Task: estimate the vdW-DF2 result for Hf5N5O2 (C2/m).
Answer: density of states within about 0.4 eV of the Fermi level 0.125 states/eV per atom

Task: estimate the SCAN result for Hf2Nb (P-3m1).
Answer: density of states within about 0.2 eV of the Fermi level 0.857 states/eV per atom

Q: What does PBE give for FeMn2Ge (Ama2)?
A: The longest distance from Mn to its first shell of neighbours is 2.678 Å.

Q: What does MACE-MPA-0 (machine-learned potential) give for TaAlO4 (C2/m) (P-1 ordered phase, 65% dissimilar pairs)?
A: The volume is 13 Å³/atom.
Experiment gives TaAlO4 (Pbcn) a volume of 10.06 Å³/atom (diffraction).